formula  space group  case  functional  remark  result  experiment
Rb2HgZn2GeTe6  C2/c  temperature: 300  r2SCAN+rVV10  -  lattice thermal conductivity in its best direction at 300 K by the Boltzmann equation in r2SCAN 0.33 W/(m K); mean lattice thermal conductivity with one isotope of each element at 300 K by the Boltzmann equation in r2SCAN 0.29 W/(m K); share of the heat-carrying phonons' scattering that is by four-phonon collisions at 300 K by the Boltzmann equation in r2SCAN 22.2 %; free path beyond which half of the heat is carried at 300 K by the Boltzmann equation in r2SCAN 6.5 nm; lattice thermal conductivity along a at 300 K by the Boltzmann equation in r2SCAN 0.33 W/(m K); lattice thermal conductivity along b at 300 K by the Boltzmann equation in r2SCAN 0.33 W/(m K)  -
YScO2(O2)  Cm  temperature: 300  r2SCAN meta-GGA  -  lattice thermal conductivity in its best direction at 300 K by the Boltzmann equation in r2SCAN 13.66 W/(m K); mean lattice thermal conductivity with one isotope of each element at 300 K by the Boltzmann equation in r2SCAN 12.19 W/(m K); share of the heat-carrying phonons' scattering that is by four-phonon collisions at 300 K by the Boltzmann equation in r2SCAN 3.3 %; free path beyond which half of the heat is carried at 300 K by the Boltzmann equation in r2SCAN 32.7 nm; lattice thermal conductivity along a at 300 K by the Boltzmann equation in r2SCAN 13.64 W/(m K); lattice thermal conductivity along b at 300 K by the Boltzmann equation in r2SCAN 11.69 W/(m K)  -
CuB3S4  C2/m  temperature: 300  r2SCAN meta-GGA  -  lattice thermal conductivity in its best direction at 300 K by the Boltzmann equation in r2SCAN 6.93 W/(m K); mean lattice thermal conductivity with one isotope of each element at 300 K by the Boltzmann equation in r2SCAN 4.22 W/(m K); share of the heat-carrying phonons' scattering that is by four-phonon collisions at 300 K by the Boltzmann equation in r2SCAN 13.0 %; free path beyond which half of the heat is carried at 300 K by the Boltzmann equation in r2SCAN 7.6 nm; lattice thermal conductivity along a at 300 K by the Boltzmann equation in r2SCAN 2.22 W/(m K); lattice thermal conductivity along b at 300 K by the Boltzmann equation in r2SCAN 6.93 W/(m K)  -
RbTlMn3Te4  Pbam  temperature: 300  r2SCAN+rVV10  without scattering by spins  lattice thermal conductivity in its best direction at 300 K by the Boltzmann equation in r2SCAN 0.38 W/(m K); mean lattice thermal conductivity with one isotope of each element at 300 K by the Boltzmann equation in r2SCAN 0.33 W/(m K); lattice thermal conductivity along a at 300 K by the Boltzmann equation in r2SCAN 0.38 W/(m K); lattice thermal conductivity along b at 300 K by the Boltzmann equation in r2SCAN 0.38 W/(m K); lattice thermal conductivity along c at 300 K by the Boltzmann equation in r2SCAN 0.21 W/(m K)  -
SnONH  P21/m  temperature: 300  r2SCAN+rVV10  -  lattice thermal conductivity in its best direction at 300 K by the Boltzmann equation in r2SCAN 49.21 W/(m K); mean lattice thermal conductivity with one isotope of each element at 300 K by the Boltzmann equation in r2SCAN 35.75 W/(m K); share of the heat-carrying phonons' scattering that is by four-phonon collisions at 300 K by the Boltzmann equation in r2SCAN 3.9 %; free path beyond which half of the heat is carried at 300 K by the Boltzmann equation in r2SCAN 117.5 nm; lattice thermal conductivity along a at 300 K by the Boltzmann equation in r2SCAN 44.45 W/(m K); lattice thermal conductivity along b at 300 K by the Boltzmann equation in r2SCAN 49.21 W/(m K)  -
GaSiS  R-3m  temperature: 300  r2SCAN+D4  -  lattice thermal conductivity in its best direction at 300 K by the Boltzmann equation in r2SCAN 34.90 W/(m K); mean lattice thermal conductivity with one isotope of each element at 300 K by the Boltzmann equation in r2SCAN 26.21 W/(m K); share of the heat-carrying phonons' scattering that is by four-phonon collisions at 300 K by the Boltzmann equation in r2SCAN 12.0 %; free path beyond which half of the heat is carried at 300 K by the Boltzmann equation in r2SCAN 87.5 nm; lattice thermal conductivity along a at 300 K by the Boltzmann equation in r2SCAN 34.90 W/(m K); lattice thermal conductivity along b at 300 K by the Boltzmann equation in r2SCAN 34.90 W/(m K)  -
MgBe4Se5  I-4  temperature: 300  r2SCAN meta-GGA  -  lattice thermal conductivity in its best direction at 300 K by the Boltzmann equation in r2SCAN 28.44 W/(m K); mean lattice thermal conductivity with one isotope of each element at 300 K by the Boltzmann equation in r2SCAN 33.97 W/(m K); share of the heat-carrying phonons' scattering that is by four-phonon collisions at 300 K by the Boltzmann equation in r2SCAN 5.6 %; free path beyond which half of the heat is carried at 300 K by the Boltzmann equation in r2SCAN 179.9 nm; lattice thermal conductivity along a at 300 K by the Boltzmann equation in r2SCAN 28.12 W/(m K); lattice thermal conductivity along b at 300 K by the Boltzmann equation in r2SCAN 28.12 W/(m K)  -
SrWO4  I41/amd  temperature: 300  r2SCAN meta-GGA  -  lattice thermal conductivity in its best direction at 300 K by the Boltzmann equation in r2SCAN 3.57 W/(m K); mean lattice thermal conductivity with one isotope of each element at 300 K by the Boltzmann equation in r2SCAN 3.18 W/(m K); share of the heat-carrying phonons' scattering that is by four-phonon collisions at 300 K by the Boltzmann equation in r2SCAN 13.7 %; free path beyond which half of the heat is carried at 300 K by the Boltzmann equation in r2SCAN 21.1 nm; lattice thermal conductivity along a at 300 K by the Boltzmann equation in r2SCAN 2.97 W/(m K); lattice thermal conductivity along b at 300 K by the Boltzmann equation in r2SCAN 2.97 W/(m K)  SrWO4 (I41/a): thermal conductivity = 3.133 W/(m K) (in the basal plane, 303.15 K, laser flash diffusivity with DSC specific heat)